DFT results

| Formula | Space group | Case | Functional | Volume per atom [Å3/atom] | experimental value |
|---|---|---|---|---|---|
| YHf2Zr | Pmm2 | - | PBEsol | 23.6 | - |
| monoclinic Al4P3As | Pm | -0.75% (100) biaxial strain | PBEsol | 20.8 | - |
| tetragonal Fe6CoPdNi2 | P4mm | uniaxial [100] strain of -3% | PET-OMat-S (machine-learned potential) | 11.9 | - |
| FeRuP | Amm2 | - | PBE | 12.5 | - |
| rhombohedral LiBiO3 | R-3c | - | AM05 | 12.2 | - |
| C15 YIr2 | - | - | PET-MAD-S 1.6 (machine-learned potential) | 17.9 | volume 17.58 Å³/atom (diffraction) |
| wurtzite AlP | P6_3mc | - | BLYP | 22.1 | - |
| monoclinic Ga3ScO6 | Cm | under 4 GPa | PBE | 10.7 | - |